Simulation summary

| crystal | symmetry | system | functional | remark | volume [Å³/atom] | experiment |
|---|---|---|---|---|---|---|
| titanium nitride (TiN) | - | - | GGA-PBE | - | 9.6 | volume = 9.49 Å³/atom (diffraction) |
| AuSbCl2I2 | P3m1 | - | PBE+D3(BJ) | - | 29.4 | - |
| GeBi2Sb2Te7 | P3m1 | - | rVV10 | - | 33.9 | - |
| SnGe2Te3 | Cm | - | GGA-PBEsol | - | 27.7 | - |
| CsCl-type YZn | - | (111)-plane biaxial strain: +2% | PET-MAD-S 1.6 (machine-learned potential) | - | 23.4 | unstrained YZn (Pm-3m): volume = 22.90 Å³/atom (diffraction) |
| ordered Hf0.25Ti0.75O2 | Pm | (001)-plane biaxial strain: -1% | GFN1-xTB (tight binding) | doubtful: it relaxed to a cell whose proportions differ from the given one's by over 8% | 15.9 | - |
| Ga2AlAs3 | P3m1 | - | r2SCAN+D3(BJ) | - | 22.5 | - |
| Ga3Pb2S2 | R-3m | - | GGA-PBEsol | - | 21.8 | - |
| Sr2PbGeO6 | P4/mmm | - | MACE-MPA-0 (machine-learned potential) | - | 13.8 | - |
| Mg4PBr5 | P-62m | - | GGA-PBE | - | 29.1 | - |
| Ni2Sn2O7 | Fd-3m | - | PBE+U | - | 10.8 | - |
| ordered CdS0.5Se0.5 | Pmc2_1 | - | PBE+D3(BJ) | - | 27.3 | - |
| SiSbAsO7 | P63 | +1.6% biaxial strain in the (11-20) plane | PET-MAD-S 1.6 (machine-learned potential) | - | 14.1 | - |
| Au4N3Br2Cl | C2 | +3% uniaxial strain parallel to [100] | r²SCAN | - | 20.0 | - |
| CoNi3Si8 | C2/m | (100)-plane biaxial strain: +1% | GFN1-xTB (tight binding) | - | 14.7 | - |
| gallium arsenide (GaAs) | - | (110)-plane biaxial strain: +0.75% | GFN1-xTB (tight binding) | - | 24.3 | unstrained GaAs (F-43m): volume = 22.59 Å³/atom (diffraction) |
| BaAg2Se2 | P-3m1 | - | GGA-PBE | - | 27.3 | - |
| ZrVSiN | R3m | - | MACE-MPA-0 (machine-learned potential) | - | 13.6 | - |
| B2 nickel monoaluminide | - | - | r²SCAN | - | 11.7 | volume = 11.96 Å³/atom (diffraction) |
| cobalt aluminide (CoAl) | P2_13 | - | PET-OMat-S (machine-learned potential) | - | 12.1 | - |
| antimony selenide (Sb2Se3) | Pnma | -1.5% uniaxial strain parallel to [001] | PBE+D3(BJ) | - | 26.2 | unstrained Sb2Se3 (Pnma): volume = 27.09 Å³/atom (diffraction) |
| ordered Sn0.25Si0.75 | P2_1/m | - | CHGNet 0.3.0 (machine-learned potential) | - | 23.6 | - |
| hexagonal vanadium diboride | - | at 16 GPa | PET-OMat-S (machine-learned potential) | - | 7.4 | VB2 (P6/mmm) at ambient pressure: volume = 7.82 Å³/atom (diffraction) |
| Co2NiSi6 | I4/mmm | +1% uniaxial strain parallel to [110] | GFN1-xTB (tight binding) | - | 14.0 | - |